HSE06@PBE gives a (001)-oriented surface of tetragonal γ-lithium aluminum oxide (9.4 Å slab) a calculated smallest direct gap of 5.454 eV.
rev-vdW-DF2 gives a two-dimensional (2D) nanosheet of orthorhombic tin monoselenide (Pnma, #62) (3 monolayers) a calculated smallest direct gap of 0.896 eV. Experiment gives bulk SnSe (Pnma) a smallest direct gap of 1.3 eV (bulk).
RPBE predicts that Ca2PbF6 (P-3m1) has a calculated smallest direct gap of 5.134 eV.
HSE06@PBE gives a (11-20)-oriented surface of Na3Li3Sb2 (P3m1, #156) (12.7 Å slab) a calculated smallest direct gap of 1.361 eV.
PBEsol+D3(BJ) gives a two-dimensional (2D) nanosheet of 1T-tin(IV) sulfide (2 monolayers) a calculated smallest direct gap of 1.687 eV. In the lab, bulk SnS2 (CdI2 type (C6), P-3m1) shows a smallest direct gap of 2.88 eV (direct transition, optical absorption).
r2SCAN+SOC predicts that a (110)-oriented surface of rock-salt lead(II) selenide (8.6 Å slab) has a calculated smallest direct gap of 1.053 eV. Experimentally, bulk PbSe (rocksalt, Fm-3m) has a smallest direct gap of 0.29 eV (300 K).
r²SCAN predicts that a (010)-oriented surface of copper germanium selenide (Cc, #9) (17.6 Å slab) has a calculated smallest direct gap of 0.278 eV. In experiments on bulk Cu2GeSe3 (Cc), the band gap is 0.81 eV (300 K, optical absorption edge).
HSE06@PBE predicts that a (11-20)-oriented surface of CdZnSe2 (R3m, #160) (8.3 Å slab) has a calculated smallest direct gap of 2.484 eV. When bulk CdZnSe2 (alloy, F-43m) is measured, the band gap is 2.1 eV (experimental value quoted from Adachi's 2009 compilation).
HSE predicts that a (111)-oriented surface of silicon-I (15.8 Å layer with hydrogen surface passivation) has a calculated smallest direct gap of 2.329 eV. In the lab, bulk Si (Fd-3m) shows a smallest direct gap of 3.4 eV (300 K).
r2SCAN+D4 gives a sheet of SbBr3 (R-3) (4 layers) a calculated smallest direct gap of 2.941 eV.
LDA predicts that a two-dimensional (2D) nanosheet of germanium phosphide (C2/m, #12) (2 monolayers) has a calculated smallest direct gap of 0.900 eV. Experimentally, bulk GeP (C2/m) has a band gap of 0.9 eV.
GGA-PBEsol predicts that the (110) surface of MoCoSi (F-43m) (7.8 Å film) (remark: doubtful: the gap is so narrow that the bands may be crossed or inverted) has a calculated smallest direct gap of 0.294 eV.